- ordered Hf₀.₅Ti₀.₅Mn₂ [F4̄3m, cubic]: PBEsol magnetic moment 0.39 μB per atom
- FeRu3 [C2/m]: HSE06 (remark: not the ground state) magnetic moment 0.56 μB per atom
- ZnCo₄V₃ [R3̄m, rhombohedral]: r2SCAN magnetic moment 0.62 μB per atom
- NiCoRuW [Pmmm, orthorhombic], +1% (001) biaxial strain: rev-vdW-DF2 magnetic moment 0.17 μB per atom
- GaMnGe [P4/nmm, tetragonal], +2.25% [110]/[001] shear strain: PBEsol magnetic moment 0.57 μB per atom; vs experimental value: unstrained GaMnGe (P4/nmm): net moment = 0.553 μB/atom (at 4.2 K, from the saturation magnetisation)
- Al₂CuCo₃ [P4mm, tetragonal], +3% (001) biaxial strain: AM05 magnetic moment 0.41 μB per atom
- full-Heusler AlCo₂Mn, -1.2% (111) biaxial strain: AM05 magnetic moment 1.00 μB per atom; vs experimental value: unstrained AlCo2Mn (Fm-3m): saturation moment per atom = 0.99 μB (polycrystal, 5 K, SQUID magnetometry)
- La2Fe2O3S2 [I4/mmm]: WC magnetic moment 0.89 μB per atom